DFT results

tetragonal Cu16Cd7ZnO32 in I-4 / r2SCAN+U / cell volume per atom: 10.5 A^3/atom
stannite CuZn2InS4 in I-42m / r2SCAN+rVV10 / cell volume per atom: 20.1 A^3/atom
orthorhombic Hf3BN2 in Cmcm / DFT-r2SCAN / cell volume per atom: 12.0 A^3/atom
tetragonal SrCu2GeS4 in I-42m / HSE06+D3 / cell volume per atom: 19.4 A^3/atom [measured: SrCu2GeS4 (P32): volume 20.81 Å³/atom (diffraction)]
hexagonal disodium peroxide (Na2O2) in P-62m / DFT-r2SCAN / cell volume per atom: 12.1 A^3/atom [measured: volume 12.48 Å³/atom (diffraction)]
cubic PaScTc2 in Fm-3m / r2SCAN+rVV10 / cell volume per atom: 18.2 A^3/atom
orthorhombic BaCu7Ga6 in Ibam / DFT-r2SCAN / cell volume per atom: 15.1 A^3/atom
monoclinic InGa11Si36C36N12 in Cm / DFT-r2SCAN / cell volume per atom: 10.6 A^3/atom
MgZnB2O5 in P-1 / DFT-HSE06 / cell volume per atom: 9.7 A^3/atom
ullmannite-type BiIrS / r2SCAN+rVV10 / cell volume per atom: 19.5 A^3/atom
ZnCr2O4 in Fd-3m / r2SCAN+U / cell volume per atom: 10.3 A^3/atom [measured: volume 10.32 Å³/atom (298 K, diffraction)]
Ni6CuAl in P4/mmm / DFT-r2SCAN / cell volume per atom: 10.8 A^3/atom